Calculated properties

DFT (r2SCAN) run on Cs₄Ba₃Mg₁₀P₁₀ (space group I4/mmm, No. 139) finished: net spin moment = 0.0 μB/atom
hybrid DFT (HSE06) run on ZrI₂ (space group P2₁/m, No. 11) finished: net spin moment = 0.0 μB/atom
DFT-PBE run on CuCr₂S₄ (space group Cmmm, No. 65) finished: net spin moment = 0.0 μB/atom; vs experiment: CuCr2S4 (thiospinel, Fd-3m): saturation moment per atom = 0.7143 μB
DFT-PBE run on TmAuSi (space group P6₃/mmc, No. 194) (remark: 4f moments left out) finished: net spin moment = 0.0 μB/atom